Computed values

Crystal & Space group & System & Method & Remark & Result & expt. \\
\hline
InGaSe3 & P6_3/mmc & - & DFT-PBE & - & D_calc 5.403 g/cm^3; average nearest-neighbor distance ⟨dNN⟩ 2.630 Å; lattice parameter along the a axis 4.255 Å; c 16.52 Å; mean radius of the first coordination shell around the selenium site 2.712 Å & - \\
K4P3I3 & Cm & - & DFT-PBE & - & average of the 4 shortest interatomic distances from the I site 3.493 Å & - \\
chalcopyrite CuAlS2 & I-42d & +2% uniaxial strain parallel to [001] & DFT-PBE & - & volume 19.0 A^3/atom & unstrained CuAlS2 (I-42d): volume = 18.57 Å³/atom (diffraction) \\
ZrGeO4 & Pmn21 & - & DFT (r2SCAN) & - & volume 11.1 A^3/atom & ZrGeO4 (I41/a): volume = 10.41 Å³/atom (diffraction) \\
FeCo3PtNi3 & Pmm2 & -2.4% uniaxial strain parallel to [010] & MACE-MPA-0 (machine-learned potential) & - & volume 11.7 A^3/atom & - \\
NaFeNb2O6 & P4/mmm & at 10 gigapascals & DFT-PBE & - & lattice parameter along the a axis 3.908 Å; c 7.813 Å; D_calc 5.019 g/cm^3; average nearest-neighbor distance ⟨dNN⟩ 2.111 Å & - \\
CdZnF4 & Cmmm & at 12 GPa & GW (G0W0 from PBE) & - & computed energy gap 6.25 eV & - \\
CrO3 & Ama2 & biaxially strained by -0.8% in the (010) plane & PBE+D3(BJ) & - & energy difference ΔE with respect to the unstrained lattice 0.491 meV/atom; average of the two in-plane principal stresses (tension taken as positive) -0.473 GPa & - \\
Sr2FeTaO6 & P4/mmm & - & DFT (r2SCAN) & - & volume 12.7 A^3/atom & Sr2FeTaO6 (P21/c): volume = 12.57 Å³/atom (diffraction) \\
RuNbO4 & Cmmm & at 15 gigapascals & LAK & - & density of states within about 0.2 eV of the Fermi energy 0.383 states/eV per atom; spin polarization near the Fermi level -73.38 % & - \\
Mn2CoNiGe2 & P-6m2 & - & DFT-PBEsol & - & net magnetic moment μ 0.91 μB per atom & - \\
LiNO2 & Imm2 & - & PBEsol+D3(BJ) & doubtful: it includes the strain energy of another functional's geometry & enthalpy of formation -1.01 eV atom⁻¹ & LiNO2 (phase not stated): formation enthalpy = -372.4 kJ/mol (298 K) \\
ThPt5 & P6/mmm & - & PET-OMat-S (machine-learned potential) & - & volume 18.7 A^3/atom & - \\
MnSe & R-3m & - & DFT-PBE & - & lattice parameter along the a axis 3.823 Å; c 9.322 Å; D_calc 5.655 g/cm^3; average nearest-neighbor distance ⟨dNN⟩ 2.699 Å; shortest Se–neighbor distance in the first coordination shell 2.699 Å; longest Se–X distance (X = first-shell neighbor) 2.699 Å & MnSe (cubic, Fm-3m): density = 5.35 g/cm³ \\
Al4AsSb3 & P-43m & - & PBE+D3(BJ) & - & average electron effective mass 0.18 m_e & - \\
Hf4ZrNbN6 & P3m1 & biaxially strained by -1.5% in the (0001) plane & DFT-PBE & - & volume 11.4 A^3/atom & - \\
Mg2Zn3O5 & R3m & biaxially strained by +0.8% in the (0001) plane & DFT-PBEsol & - & computed energy gap 1.19 eV & Zn0.6Mg0.4O (alloy, wurtzite, P63mc): optical gap = 4.35 eV (film, 298 K, direct-gap plot, excitonic edge, barrier layer, optical transmittance) \\
ThRu2Ge2 & I4/mmm & - & PET-OMat-S (machine-learned potential) & - & B0 154 GPa & - \\
WMoSe2Te2 & P3m1 & - & DFT-PBEsol & - & hole effective mass mh* harmonically averaged over directions 1.040 m_e & - \\
Na2Li2SSe & R3m & - & HSE06@PBE & - & computed smallest valence-to-conduction band gap at the same k-point 3.604 eV & - \\
Mo2F5 & C2/c & - & DFT (r2SCAN) & not the ground state & net magnetic moment μ 1.00 μB per atom & - \\
Ti4AlSi3 & Pm & -0.8% biaxial strain in the (010) plane & DFT (r2SCAN) & - & computed energy gap 0.00 eV & - \\
Al2PAs & Cm & - & PBE+D4 & doubtful: it includes the strain energy of another functional's geometry & enthalpy of formation -0.53 eV atom⁻¹ & - \\
Hf2Si & R-3m & at the lattice parameters of Ti2Si & DFT-PBE & - & density of states within about 0.2 eV of the Fermi energy 0.304 states/eV per atom; elastic tensor component C11 200.1 GPa; elastic tensor component C12 199.7 GPa; elastic tensor component C13 195.6 GPa; elastic tensor component C33 233.7 GPa; elastic tensor component C44 135.2 GPa & - \\